Calculated properties

Formula  Space group  System  lab value  Theory  Remark  Result
CoRhAl2  P4/mmm, No. 123  at 12 GPa  -  PBEsol  -  volume 11.6 Å³/atom
Al3P2As  P3m1, No. 156  -  -  PBE  -  hole mass (harmonic mean over directions) 0.309 m_e; shear modulus (Hill average) 44.47 GPa; Young's modulus (Hill average) 111.9 GPa; elastic constant C11 144.7 GPa; elastic constant C12 47.88 GPa
SnSe2  I-42d, No. 122  fixed GeSe2 cell  -  MACE-MPA-0 (machine-learned potential)  without LO-TO splitting  highest zone-center phonon 232 cm-1
MoSSe  P3m1, No. 156  (0001)-plane biaxial strain: +1%  -  HSE06@PBE  -  theoretical smallest direct gap 1.051 eV
1T-PtSe2  -  (0001)-plane biaxial strain: -1%  unstrained PtSe2 (P-3m1): volume = 20.18 Å³/atom (diffraction)  PBE+D3(BJ)  -  volume 19.7 Å³/atom
ordered Sn0.125Ge0.125Si0.75O2  C2, No. 5  (010)-plane biaxial strain: -2%  -  HSE06@PBE  -  theoretical smallest direct gap 5.867 eV
AgCu2Ti2  R3m, No. 160  -  -  PET-OMat-S (machine-learned potential)  -  elastic constant C11 137.9 GPa; elastic constant C12 90.38 GPa; elastic constant C13 84.88 GPa; elastic constant C33 184.4 GPa; elastic constant C44 36.40 GPa
ScInGa2O6  P-3m1, No. 164  -  -  PBEsol  -  formation energy -2.31 eV/atom
La2ZnZrO6  R-3, No. 148  -  -  r2SCAN0  -  theoretical band gap 6.85 eV
AuCu2  P-3m1, No. 164  uniaxially strained by -3% along [0001], zero transverse strain  -  LDA  -  density of states within about 0.2 eV of the Fermi level 0.279 states/eV per atom; mean Fermi velocity 10.69 10⁵ m/s; uniaxial stress, positive in tension -9.449 GPa
Nb2SiC  P4/mmm, No. 123  (001)-plane biaxial strain: +2%  -  PBE  -  lattice constant a 3.489 Å; lattice constant c 4.814 Å; density 6.402 g/cm³; mean distance to the nearest neighbour 2.407 Å; shortest distance from Nb to its first shell of neighbours 2.407 Å; longest distance from Nb to its first shell of neighbours 2.467 Å
LaAsP2  C2/m  +3% biaxial strain in the (010) plane, other dimensions held  -  PBEsol  -  theoretical band gap 0.00 eV
LiPb2O6I  Fm-3m, No. 225  (111)-plane biaxial strain: -3%  -  PET-MAD-S 1.6 (machine-learned potential)  -  energy relative to the unstrained cell 16.21 meV/atom; mean in-plane stress, positive in tension -7.090 GPa
WMo  Cmmm  -1.6% uniaxial strain along [001]  -  PET-OMat-S (machine-learned potential)  -  volume 15.9 Å³/atom
BiSbS3  R3m, No. 160  -  -  PBE+D3(BJ)  -  density 5.771 g/cm³; mean distance to the nearest neighbour 2.737 Å; lattice constant a 3.947 Å; lattice constant c 27.32 Å; mean distance from the S site to its first shell of neighbours 2.809 Å
AlIn3N4  Cm  -1.5% biaxial strain in the (010) plane  -  r2SCAN  doubtful  hole mass (harmonic mean over directions) 0.424 m_e
ordered W0.25Mo0.75S2  -  2D form, uniaxial strain εxx = +3%, x ∥ shortest lattice vector  -  PBE  -  theoretical band gap 1.38 eV
ordered Hg0.75Zn0.25S0.25Se0.75  R3m, No. 160  -  -  LDA  doubtful: it includes the strain energy of another functional's geometry  formation energy -0.31 eV/atom
epsilon-InSe  P-6m2, No. 187  (0001)-plane biaxial strain: +2%  -  PET-OMAD-S+D3(BJ) (machine-learned potential)  -  energy relative to the unstrained cell 5.553 meV/atom; mean in-plane stress, positive in tension 1.524 GPa
Pb3NP  Pm-3m, No. 221  -  -  MACE-MPA-0 (machine-learned potential)  doubtful: the cell is unstable against strain in DFT  shear modulus (Hill average) 14.08 GPa; Young's modulus (Hill average) 38.43 GPa; elastic constant C11 83.36 GPa; elastic constant C12 29.41 GPa; elastic constant C44 8.82 GPa; Poisson's ratio (Hill average) 0.365
FePt3Si4  R3, No. 146  fixed FeCo3Si4 cell  -  PBE  -  density of states within about 0.2 eV of the Fermi level 0.319 states/eV per atom
VNbO4  Cmmm, No. 65  (010)-plane biaxial strain: +2%  -  vdW-DF-cx  -  density of states within about 0.2 eV of the Fermi level 0.592 states/eV per atom; spin polarisation near the Fermi level 84.38 %; largest spin moment on one atom 1.539 μB
ordered Mg0.25Zn0.75O  R3m, No. 160  -  -  PBEsol  -  formation energy -1.78 eV/atom
CuSe  P4/nmm  -  CuSe (P63/mmc): volume = 19.31 Å³/atom (diffraction)  PBE+D3(BJ)  -  volume 18.1 Å³/atom
tetragonal CsO2  I4/mmm, No. 139  (001)-plane biaxial strain: +1%  unstrained CsO2 (I4/mmm): volume = 24.55 Å³/atom (diffraction)  PBEsol  -  volume 22.6 Å³/atom
ordered Cd0.5Mg0.5Te  P3m1, No. 156  -  -  PBE  -  hole mass (harmonic mean over directions) 0.305 m_e
Tl6NbAsSe8  P-43m, No. 215  (001)-plane biaxial strain: -2%  -  PBE  -  theoretical band gap 0.66 eV
LuInGa2O6  P-3m1  -  -  PBEsol  -  lowest optical phonon at the zone centre (negative if imaginary) 77.93 cm⁻¹; mean electronic relative permittivity 4.363; long-wavelength refractive index (mean over directions) 2.089; birefringence (extraordinary less ordinary index) -0.005
CrTiN2  P63/mmc  on the lattice of CrMoN2  -  r2SCAN  -  magnetic moment 0.51 μB/atom
LuCu2Tl  Fm-3m, No. 225  -  -  PET-OMAD-S (machine-learned potential)  -  formation energy -0.14 eV/atom
w-AlN  -  (10-10)-plane biaxial strain: +1%  AlN (F-43m): highest zone-centre phonon = 646 cm⁻¹ (film, infrared spectroscopic ellipsometry)  PBE  without LO-TO splitting  highest zone-center phonon 695 cm-1
Hf2NbTiO8  P-42m, No. 111  (001)-plane biaxial strain: +0.75%  -  PBEsol  doubtful  density of states within about 0.4 eV of the Fermi level 0.374 states/eV per atom